ordered Ga<sub>0.5</sub>Al<sub>0.5</sub>N (Pmn2<sub>1</sub>, #31)
functional: PET-OMat-S (machine-learned potential)
volume: 11 Å³/atom

In<sub>2</sub>SbTe (P4/mmm, #123)
functional: DFT-HSE06
volume: 29 Å³/atom

CdAlAsSe (R3m, #160), -1% biaxial strain in the (0001) plane
functional: SCAN
volume: 25 Å³/atom

Rb<sub>2</sub>Li<sub>2</sub>CaZnSe<sub>4</sub> (C222, #21)
functional: DFT-PBEsol
volume: 27 Å³/atom

Sc<sub>2</sub>InO (R-3m, #166)
functional: DFT-r2SCAN
volume: 17 Å³/atom

SrCaSb (I4/mmm)
functional: DFT-PBEsol
volume: 33 Å³/atom

La6CuAuGa4 (I4/mmm)
functional: DFT-HSE06
volume: 27 Å³/atom

barium diselenide (BaSe<sub>2</sub>) (I4/mcm, #140)
functional: DFT-HSE06
volume: 32 Å³/atom
measured: BaSe2 (C2/c): volume 33.10 Å³/atom (diffraction)

ordered Sc<sub>0.5</sub>In<sub>0.25</sub>Al<sub>0.25</sub>N (Pm, #6)
functional: DFT-r2SCAN
volume: 13 Å³/atom

TiTa<sub>4</sub>Mo (C2/m, #12), +1.5% uniaxial strain along [100]
functional: DFT-PBEsol
volume: 17 Å³/atom

WVSe<sub>3</sub>Te (P3m1, #156)
functional: rVV10
volume: 22 Å³/atom

Sc<sub>2</sub>BiSbO<sub>8</sub> (Immm, #71)
functional: DFT (LDA)
volume: 12 Å³/atom

V<sub>3</sub>Al (Cmmm, #65)
functional: DFT-r2SCAN
volume: 14 Å³/atom

ordered Cd<sub>0.25</sub>Hg<sub>0.5</sub>Zn<sub>0.25</sub>Te (P-4m2, #115)
functional: DFT (LDA)
volume: 32 Å³/atom

Pd<sub>2</sub>In<sub>3</sub> (P-3m1, #164)
functional: TM
volume: 20 Å³/atom

HfMoWC<sub>2</sub> (R3m, #160)
functional: SevenNet-0 (machine-learned potential)
volume: 13 Å³/atom

SrNiSnGe2 (I4mm)
functional: DFT-r2SCAN
volume: 21 Å³/atom

Ta<sub>6</sub>MoRh (Cmmm, #65)
functional: DFT-r2SCAN
volume: 17 Å³/atom

ordered Sr<sub>0.5</sub>Ba<sub>0.5</sub>Al (Amm2, #38)
functional: DFT-PBEsol
volume: 35 Å³/atom

HgScAu<sub>2</sub>Si<sub>2</sub> (Amm2, #38)
functional: DFT-r2SCAN
volume: 18 Å³/atom

D03 Fe3Ga (Fm-3m), at 6 GPa
functional: HISS
volume: 12 Å³/atom
measured: Fe3Ga (Pm-3m) at ambient pressure: volume 12.45 Å³/atom (diffraction)

monocalcium aluminate (CaAl<sub>2</sub>O<sub>4</sub>) (Cmcm, #63)
functional: MACE-MPA-0 (machine-learned potential)
volume: 10 Å³/atom
measured: CaAl2O4 (P21/c): volume 12.73 Å³/atom (diffraction)

MgTiAu<sub>4</sub> (Cmmm, #65)
functional: DFT-PBEsol
volume: 17 Å³/atom

MgIn<sub>2</sub>GeN<sub>4</sub> (I-42m, #121)
functional: SevenNet-l3i5 (machine-learned potential)
volume: 14 Å³/atom